First-principles data

- trigonal Pb3Si3Sn2 (P3m1): RPBE volume 33.3 Å3/atom
- KYTi2O6 (P4/mmm): DFT-PBE volume 11.8 Å3/atom
- tetragonal CuMo (P4/mmm): RPBE volume 14.2 Å3/atom
- O2Ti (anatase), external pressure of 12 GPa: PET-OMAD-S (machine-learned potential) volume 10.6 Å3/atom; vs lab value: O2Ti (I41/amd) at ambient pressure: volume 11.17 Å³/atom (diffraction)
- trigonal ordered Mg2Ge0.5Sn0.5O4 (P3m1): rigid-ion Morse (force field) volume 11.9 Å3/atom
- rhombohedral La3Pt2 (R-3): DFT (r2SCAN) volume 27.9 Å3/atom
- orthorhombic B2FeNi (Pmn2_1): DFT-PBEsol volume 7.7 Å3/atom
- PdAu3 (C2/m), +0.8% biaxial strain in the (100) plane: DFT-PBE volume 17.3 Å3/atom
- tetragonal ZrOS (P4/nmm), +2% biaxial strain in the (001) plane: DFT (LDA) volume 13.5 Å3/atom; vs lab value: unstrained ZrOS (P213): volume 15.40 Å³/atom (diffraction)
- monoclinic CoHg2MgO4 (Cm): DFT (r2SCAN) volume 14.1 Å3/atom
- tetragonal ordered Hf0.25Zr0.75O2 (I-42m), +1.6% (110) biaxial strain: PET-OMAD-S (machine-learned potential) volume 11.2 Å3/atom
- monoclinic As2Cr2H2O10Pb (C2/m): PET-OMat-S (machine-learned potential) volume 12.0 Å3/atom
- orthorhombic Ag2CdTl (Pmm2), uniaxial [100] strain of -2%: PET-MAD-S 1.6 (machine-learned potential) volume 20.5 Å3/atom
- NiPb2 (Pnnm): PET-OMat-S (machine-learned potential) volume 24.1 Å3/atom
- monoclinic ordered Cd0.4Hg0.2Zn0.4S (Cm): PET-MAD-S 1.6 (machine-learned potential) volume 23.0 Å3/atom
- FeCo3 (Pmmm): WC volume 10.7 Å3/atom
- Ti2NiCu (P21/m), -0.75% uniaxial strain along [001]: DFT (LDA) volume 13.0 Å3/atom
- cubic ordered CsTa0.5Nb0.5O3 (Fm-3m): LAK volume 14.4 Å3/atom
- monoclinic Cu3Zn7 (C2): PET-OMat-S (machine-learned potential) volume 13.6 Å3/atom
- AlInN2 (Cm), +1.5% biaxial strain in the (001) plane: DFT (r2SCAN) volume 13.0 Å3/atom
- hexagonal CdSe2Sn (P-6m2), external pressure of 3 GPa: DFT (LDA) volume 28.4 Å3/atom
- CoWP (Pnma), -1.2% biaxial strain in the (001) plane: PET-OMat-S (machine-learned potential) volume 12.1 Å3/atom
- trigonal ordered MoSSe0.5Te0.5 (P3m1), uniaxial [11-20] strain of -2%: PBE+D3(BJ) volume 19.1 Å3/atom
- hexagonal GeIn (P6_3/mmc): DFT-PBEsol volume 23.6 Å3/atom
- hexagonal Ag2AuBi (P-6m2): PBEsol+D3(BJ) volume 19.5 Å3/atom
- Sr2BiTaO6 (Amm2): DFT (LDA) volume 16.0 Å3/atom
- orthorhombic Ge2N4Sn (Imma): PET-MAD-S 1.6 (machine-learned potential) volume 11.0 Å3/atom
- triclinic K4O4Pb (P-1), external pressure of 1 GPa: DFT-PBE volume 21.6 Å3/atom; vs lab value: K4O4Pb (P-1) at ambient pressure: volume 20.79 Å³/atom (diffraction)
- orthorhombic La2O7Ti2 (Cmc2_1), -1.5% (001) biaxial strain: PET-OMat-S (machine-learned potential) volume 12.9 Å3/atom; vs lab value: unstrained La2O7Ti2 (P21): volume 12.65 Å³/atom (diffraction)
- tetragonal CaO6PbRu2 (I-42m): DFT (LDA) (remark: doubtful) volume 11.5 Å3/atom
- AgCuCl2 (R-3m): DFT-PBEsol volume 17.7 Å3/atom
- Zn5STe4 (R3m): PET-MAD-S 1.6 (machine-learned potential) volume 26.7 Å3/atom